Computed values

Crystal & Symmetry & Case & experiment & Theory & V/N [A^3/atom] \\
\hline
R8 Si & R-3 & at 2.5 GPa & Si (Fd-3m) at ambient pressure: volume = 20.02 Å³/atom (diffraction) & SCC-DFTB (tight binding) & 17.7 \\
ordered AlP0.375As0.625 & R3m & - & - & GFN1-xTB (tight binding) & 21.5 \\
CoCu3 & R-3m & - & - & PET-OMat-S (machine-learned potential) & 11.5 \\
ordered Hf0.5Ti0.5N & P4/mmm & - & - & revPBE & 11.0 \\